Simulation summary

We ran SevenNet-0 (machine-learned potential) on ordered In0.8Ga0.2P0.2As0.8 in Imm2, #44 and found that its formation energy per atom is -0.24 eV atom⁻¹.

We ran SevenNet-0 (machine-learned potential) on La2Y3LuO9 in P3m1, #156 (uniaxial strain ∥ [0001]: -3.6%) and found that its cell volume per atom is 14.3 Å³ per atom.

We ran r2SCAN+SOC on InAl2As2Sb in Cm, #8 and found that its average electron effective mass is 0.09 mₑ.

When ordered Hg0.25Zn0.75S in P3m1, #156 (under biaxial strain of -1% in the (0001) plane) is calculated with TASK, the hole effective mass m_h* harmonically averaged over directions is 0.630 mₑ.

We ran M06-SX on C12H4F4Cl2O2 in P-1, #2 (P = 3 GPa) and found that its theoretical minimum direct energy gap is 2.619 eV.

When NiAg5 in Cmmm, #65 is calculated with PET-OMat-S (machine-learned potential) (remark: without LO-TO splitting), the ω_max(Γ) is 176 cm^-1.

We ran PBEsol on CaTiH6 in R-3, #148 (remark: without LO-TO splitting) and found that its ω_max(Γ) is 1636 cm^-1.

When C6H6N2O5 in P21/c, #14 (P = 4 GPa) is calculated with rVV10, the cell volume per atom is 8.5 Å³ per atom. Experiment gives C6H6N2O5 (P21/c) at ambient pressure a volume of 10.14 Å³/atom (150 K, diffraction).

When Fe4Co2PdNi in P4mm (-2% uniaxial strain along [110]) is calculated with MACE-MPA-0 (machine-learned potential), the cell volume per atom is 12.3 Å³ per atom.

We ran PBEsol on BaLa5Se8 in I-4, #82 and found that its formation energy per atom is -2.06 eV atom⁻¹.

We ran r²SCAN on Pd7Al3 in C2/m, #12 (-2.4% equibiaxial strain in (010), other strain components zero) and found that its mean NN distance is 2.501 Å, its minimum first-shell distance around Al is 2.481 Å and its maximum distance from Al to its first-shell neighbors is 3.037 Å.

When scheelite-type calcium molybdenum oxide in I41/a, #88 is calculated with PBEsol, the average electron effective mass is 2.67 mₑ.

We ran HSE06 on BaMgZn2 in R3m, #160 and found that its N(E) within ~0.2 eV of E_F is 0.554 states/eV per atom and its ⟨v_F⟩ is 4.953 10⁵ m/s.

We ran MACE-MPA-0 (machine-learned potential) on CsRbNaYCl6 in F-43m, #216 (under biaxial strain of -0.8% in the (001) plane) and found that its cell volume per atom is 31.5 Å³ per atom.

We ran PBEsol on LaAuGa6 in P4/mmm, #123 (under biaxial strain of -3% in the (001) plane) and found that its N(E) within ~0.2 eV of E_F is 0.260 states/eV per atom, its strain-induced change in total energy is 13.14 meV atom⁻¹ and its direction-averaged in-plane stress σ_ip (positive for tension) is -3.439 GPa.

We ran MACE-MPA-0 (machine-learned potential) on ilmenite nickel titanium trioxide in R-3, #148 and found that its cell volume per atom is 10.4 Å³ per atom. Experiment gives it a volume of 10.08 Å³/atom (diffraction).

We ran PBEsol on Rh4CuAl5 in P4/mmm, #123 (under biaxial strain of -1.2% in the (001) plane) (remark: doubtful) and found that its N(E) within ~0.2 eV of E_F is 0.229 states/eV per atom.

We ran HSE06 on YCo2Ga2 in I4/mmm, #139 and found that its theoretical band gap is 0.00 eV.

We ran MACE-MPA-0 (machine-learned potential) on Pd8Li in I4/mmm, #139 (remark: without LO-TO splitting) and found that its ω_max(Γ) is 315 cm^-1.

We ran HLE17 on SbSO in I4/mmm, #139 (cell parameters taken from BiSO) and found that its theoretical minimum direct energy gap is 0.995 eV.

We ran mBEEF on NaLi2AcP2 in P-3m1, #164 and found that its hole effective mass m_h* harmonically averaged over directions is 0.499 mₑ.

When Bi2MoO6 in Aea2 is calculated with HSE06, the theoretical band gap is 3.11 eV. Experimentally, Bi2MoO6 (Pca21) has a band gap of 2.7 eV (approximate value).

We ran r2SCAN+rVV10 on CdAt2 in P63mc, #186 and found that its cell volume per atom is 38.9 Å³ per atom.

We ran PBEsol on Nd2MnReGa2 in P-4m2, #115 and found that its formation energy per atom is -0.14 eV atom⁻¹.

When Y2Fe2In in Cmmm, #65 is calculated with HSE06, the Debye temperature from elastic wave velocities is 275.4 K.

We ran r²SCAN on ScCoC in P42/mmc, #131 (spins antiparallel between neighbouring (100) planes) and found that its N(E) within ~0.4 eV of E_F is 0.431 states/eV per atom.

We ran evGW@r2SCAN on magnesium boronitride in P4/mmm, #123 (under biaxial strain of +1.5% in the (100) plane) and found that its theoretical band gap is 2.05 eV.

When MnFe3In4 in P4/mmm, #123 is calculated with MACE-MPA-0 (machine-learned potential), the incompressibility is 91 GPa.

We ran MVS on NiPtAg4Cu10 in Pm, #6 (uniaxial strain ∥ [001]: +3%) and found that its theoretical band gap is 0.00 eV.

When RuGa2 in Fddd (-0.5% biaxial strain in the (001) plane) is calculated with B3PW91, the theoretical band gap is 0.93 eV. In the lab, unstrained RuGa2 (Fddd) shows an optical gap of 0.85 eV (298 K).

We ran PBEsol on YInN2 in C2/m, #12 and found that its average electron effective mass is 0.17 mₑ.

When Zr3Co2Cu3 in P-62m is calculated with MS-PBEl, the N(E) within ~0.2 eV of E_F is 0.884 states/eV per atom.